DFT results

| crystal | space group | case | theory | remark | result | expt. |
|---|---|---|---|---|---|---|
| C14H22Cl2Cu2N4O2 | P-1 | P = 2 GPa | rVV10 | - | mean atomic volume 8.5 Å3/atom | C14H22Cl2Cu2N4O2 (P-1) at ambient pressure: volume = 9.98 Å³/atom (293 K, diffraction) |
| Cl (chlorine) | Cmce | - | GW (G0W0 from HSE06) | - | computed minimum vertical band gap 7.062 eV | - |
| ZnIn2GeO6 | R3 | uniaxial [0001] strain of -2.4%, laterally clamped | MACE-MPA-0+D3(BJ) (machine-learned potential) | - | energy relative to the unstrained structure 4.201 meV/atom; uniaxial stress (+ tensile, − compressive) -5.010 GPa | - |
| Eu2CuH6 | P-3m1 | - | DFT (PBEsol) | - | softest optical mode frequency at q = 0 (negative if unstable) 112.6 cm^-1 | - |
| ordered Ga0.8Al0.2As | I-4 | (001)-plane biaxial strain: +0.5% | MACE-MPA-0 (machine-learned potential) | - | softest optical mode frequency at q = 0 (negative if unstable) 85.19 cm^-1 | - |
| Ni2AuTe6 | P-31m | - | DFT (r2SCAN) | - | D(E) averaged from about 0.2 eV below to about 0.2 eV above E_F 0.522 states/eV per atom | - |
| Cs2Rb2AgAuP2 | C2 | applied [010]–[100] shear of +2.4% | DFT (PBEsol) | - | directional harmonic mean hole mass ⟨1/m_h*⟩⁻¹ 1.801 mₑ; energy relative to the unstrained structure 0.185 meV/atom; stress in shear 0.077 GPa | - |
| Zr2FeIn3 | P63/mmc | - | hybrid DFT (HSE06) | not the ground state | computed band-gap energy 0.00 eV | - |
| CaZnOS | P63mc | - | MACE-MPA-0 (machine-learned potential) | - | modulus of rigidity (Hill average) 34.38 GPa; VRH Young's modulus 88.68 GPa; elastic stiffness constant C11 124.5 GPa; elastic stiffness constant C12 51.92 GPa; elastic stiffness constant C13 46.35 GPa; elastic stiffness constant C33 99.56 GPa | - |
| MgZnGe | P63/mmc | - | hybrid DFT (HSE06) | - | elastic stiffness constant C44 9.74 GPa; Poisson's ratio (Hill) 0.361; longitudinal wave velocity of the polycrystalline aggregate 4.039 km s⁻¹; speed of sound (shear waves, polycrystal) 1.882 km s⁻¹; Debye temperature from elastic constants 237.0 K | - |
| Co3Cu3Sn2 | Pmmm | ε_[010] = -1%, uniaxial | DFT (PBEsol) | - | D(E) averaged from about 0.2 eV below to about 0.2 eV above E_F 0.934 states/eV per atom; spin polarization ratio near the Fermi energy -43.35 %; highest spin magnetic moment among all atomic sites 0.753 Bohr magnetons; energy relative to the unstrained structure 0.316 meV/atom; uniaxial stress (+ tensile, − compressive) -0.976 GPa | - |
| ordered Hf0.25Zr0.75Se1.5Te0.5 | P3m1 | P = 1.5 GPa | r²SCAN+D3(BJ) | - | ΔV/V_0 -4.275 % | - |